r2SCAN+U gives Fe₂O₃ in C2/c an E_form of -1.62 eV/atom. As measured, Fe2O3 (hematite, R-3c) has a formation enthalpy of -196.5 kcal/mol (298 K). r2SCAN+U, with Eu²⁺ and U = 5 eV predicts that CaEu₃Cl₄F₄ in P4mm has a r2SCAN+U band gap including 4f electrons of 3.32 eV. r²SCAN gives Cs₂Pd₃S₄ in Fmmm an E_form of -0.90 eV/atom. r²SCAN predicts that Ca₅SiAs₂ in Cmcm has a ρ of 2.91 g/cm³, a formation energy ΔEcp relative to the most competing phases of 10 meV/atom, an E_coh of 3.66 eV/atom and an electronic density of states at the Fermi level N(EF) of 0.04 per eV per atom. HSE predicts that KAgS in P4/nmm has a calculated minimum vertical gap between the valence and conduction bands of 1.71 eV. r2SCAN+rVV10 gives FeSBr in Pca2₁ an E_form of -0.53 eV/atom. r2SCAN+rVV10 gives RbBr in P6₃/mmc a volume per atom of 50.1 Å³/atom. In the lab, RbBr (Fm-3m) shows a volume of 40.65 Å³/atom (diffraction). r²SCAN predicts that LiTl₂ScF₆ in P3̄m1 has an E_form of -3.06 eV/atom.